First-principles data

Crystal  Space group  Case  measured  Method  Volume [Å³/atom]
GaInB2As4  P4/mmm  -  -  PBEsol  17.0
rock-salt TiC  -  -  volume = 10.13 Å³/atom (diffraction)  PBE  10.2
BaSrPdO3  Imm2  external pressure of 3 GPa  -  MACE-MPA-0 (machine-learned potential)  16.4
cubic BaZrO3  Pm-3m  -2.25% biaxial strain in the (001) plane  unstrained BaZrO3 (Pm-3m): volume = 14.73 Å³/atom (diffraction)  PBE  14.7
Ga4AlIn3P8  R3m  -  -  PBE  23.0
Tb4CoZn4Ge6  Cmc21  -  -  PBE  20.2
Al2GaP2As  P3m1  -  -  PBEsol  21.5
Ti4CoIr3Sb4  P-43m  -  -  LAK  19.2
Ag2Se  P212121  -0.75% biaxial strain in the (001) plane  unstrained Ag2Se (P212121): volume = 19.86 Å³/atom (290 K, diffraction)  PBEsol  19.0
Cd3S2Se  P3m1  -  -  PBEsol  25.7
YPdIn  F-43m  -  -  PBE  24.9
NbTaCSi  R3m  -  -  PET-OMat-S (machine-learned potential)  14.3
Ru2B3  P63/mmc  (10-10) biaxial strain, ε = +2%  unstrained Ru2B3 (P63/mmc): volume = 9.36 Å³/atom (diffraction)  PET-MAD-S 1.6 (machine-learned potential)  9.6
CuIn2  Cmmm  -  -  PBEsol  19.7
MoNiSi4  R-3m  at 2.5 GPa  -  SevenNet-l3i5 (machine-learned potential)  14.2
2H delafossite GaCuO2  -  external pressure of 3 GPa  GaCuO2 (R-3m) at ambient pressure: volume = 11.32 Å³/atom (diffraction)  PBE  11.2